[MACE-MPA-0 (machine-learned potential)] NiSi3P4 [I-42m], at 4 GPa: lowest optical phonon at the zone centre (negative if imaginary) = 101.8 cm⁻¹
[LAK] ordered Ge0.5Sn0.5TiC [P3m1, trigonal] (remark: doubtful: it includes the strain energy of another functional's geometry): formation energy = 0.2 eV per atom
[PET-OMat-S (machine-learned potential)] VBC [P-6m2, hexagonal] (remark: without LO-TO splitting): highest zone-center phonon = 1029 cm⁻¹
[r²SCAN+D3(BJ)] alpha-trimagnesium diantimonide: elastic constant C33 = 90.95 GPa, elastic constant C44 = 18.14 GPa, Poisson's ratio (Hill average) = 0.308, longitudinal speed of sound in a polycrystal = 4.332 km/s, transverse speed of sound in a polycrystal = 2.280 km/s, elastic Debye temperature = 257.6 K; vs observed: longitudinal speed of sound 3.794 km/s (polycrystal, resonant ultrasound spectroscopy), transverse speed of sound 1.98 km/s, Debye temperature 241 K (single crystal, calorimetric, T^3 term of low-temperature heat capacity)
[TPSS] BiSbO4 (bismuth antimonate) [Cmmm, orthorhombic], uniaxial ε_[010] = +2.4%, ε⊥ = 0: energy relative to the unstrained cell = 5.496 meV/atom, uniaxial stress, positive in tension = 5.025 GPa
[PET-OMAD-S (machine-learned potential)] InGaTe3 [P6_3/mmc, hexagonal]: volume = 31 Å³ per atom
[PET-OMat-S (machine-learned potential)] Mg2ZnO3 [P-3m1, trigonal], uniaxial ε_[0001] = -1.5%, ε⊥ = 0: energy relative to the unstrained cell = 2.194 meV/atom, uniaxial stress, positive in tension = -4.779 GPa
[PET-OMat-S (machine-learned potential)] YPt2Ga2 [I4/mmm, tetragonal]: formation energy = -0.9 eV per atom
[PBE+D3(BJ)] AlCl3 (aluminium trichloride) [C2/m, monoclinic], +1.5% (001) biaxial strain: energy relative to the unstrained cell = 2.871 meV/atom, mean in-plane stress, positive in tension = 1.339 GPa
[revTPSS] B2 CoAl [Pm-3m], at 2.5 GPa: volume = 11 Å³ per atom
[PET-OMAD-S (machine-learned potential)] ordered Ge0.25Si0.75 [Pmm2, orthorhombic], under 4 GPa: volume = 20 Å³ per atom
[DFT-PBEsol] K2PbClF6 [Fm-3m], at 0.5 GPa: volume = 20 Å³ per atom
[DFT-PBEsol] brunogeierite (GeFe2O4): density of states within about 0.4 eV of the Fermi level = 0.451 states/eV per atom, spin polarisation near the Fermi level = -98.67 %, largest spin moment on one atom = 3.396 μB; vs observed: ordered moment 3 μB (for Fe, give or take 0.1, in a non-coplanar order with six propagation vectors, by neutron diffraction, on a single crystal)
[DFT-PBEsol] Hf3Zr [Pmm2]: lattice constant a = 3.170 Å, lattice constant b = 5.024 Å, lattice constant c = 5.480 Å, density = 11.92 g/cm³, mean distance to the nearest neighbour = 3.104 Å
[DFT-PBEsol] La2ScFeO6 [R-3, rhombohedral]: largest spin moment on one atom = 0.919 μB
[DFT (r2SCAN)] ZrSnS4, two-dimensional crystal, +2.4% in-plane uniaxial strain perpendicular to the shortest lattice vector, other dimensions fixed (remark: without LO-TO splitting): highest zone-center phonon = 345 cm⁻¹
[PET-MAD-S 1.6 (machine-learned potential)] CsAgO [I4/mmm, tetragonal], +2% (001) biaxial strain: lowest optical phonon at the zone centre (negative if imaginary) = 34.95 cm⁻¹
[PET-OMat-S (machine-learned potential)] SrPdZnGe2 [I-4m2, tetragonal]: elastic constant C44 = 33.50 GPa, Poisson's ratio (Hill average) = 0.306, longitudinal speed of sound in a polycrystal = 3.964 km/s, transverse speed of sound in a polycrystal = 2.097 km/s, elastic Debye temperature = 255.6 K
[rigid-ion Morse (force field)] orthorhombic Ba2SiO4 [Pnma], +1.5% biaxial strain in the (010) plane, other dimensions held: energy relative to the unstrained cell = 3.569 meV/atom, mean in-plane stress, positive in tension = 2.207 GPa
[DFT-PBE] AlBP2 [C2/m, monoclinic]: formation energy = 0.0 eV per atom
[PET-OMat-S (machine-learned potential)] HfSSe, sheet: mean in-plane Young's modulus of the sheet = 67.33 N/m
[DFT-PBE] layered perovskite dipotassium nickel tetrafluoride (remark: not the ground state): formation energy = -2.3 eV per atom
[DFT-PBEsol] AuAg9InSb [Pm]: volume = 18 Å³ per atom
[DFT-PBEsol] InB2N3 [Cmc2_1, orthorhombic]: lowest optical phonon at the zone centre (negative if imaginary) = 85.85 cm⁻¹
[MACE-MPA-0 (machine-learned potential)] Sr2TaSnO6 [P4/mmm, tetragonal]: elastic constant C44 = 55.36 GPa
[Stillinger-Weber (force field)] CdZn7S6Te2 [P3m1], +0.5% biaxial strain in the (11-20) plane: energy relative to the unstrained cell = 0.543 meV/atom, mean in-plane stress, positive in tension = 0.758 GPa
[DFT (LDA)] NiSi [F-43m], at 12 GPa: density of states within about 0.2 eV of the Fermi level = 0.424 states/eV per atom, mean Fermi velocity = 9.234 10⁵ m/s
[DFT-PBE] SiSSe [P3m1, trigonal]: computed smallest direct gap = 1.450 eV
[DFT (r2SCAN)] C15 Pt2Y: Poisson's ratio (Hill average) = 0.305, longitudinal speed of sound in a polycrystal = 4.484 km/s, transverse speed of sound in a polycrystal = 2.377 km/s, elastic Debye temperature = 298.2 K
[MACE-MPA-0 (machine-learned potential)] Ni2PCl [P-4m2, tetragonal]: lowest optical phonon at the zone centre (negative if imaginary) = 96.20 cm⁻¹
[DFT-PBE] RhCo2Ni [P3m1, trigonal]: density of states within about 0.2 eV of the Fermi level = 1.124 states/eV per atom, mean Fermi velocity = 2.903 10⁵ m/s, spin polarisation near the Fermi level = -47.93 %, largest spin moment on one atom = 1.773 μB, Drude plasma energy (mean over directions) = 5.711 eV, Drude plasma energy (in the basal plane) = 6.205 eV
[vdW-DF-cx] Pb2GeSi [C2/m]: formation energy = 0.3 eV per atom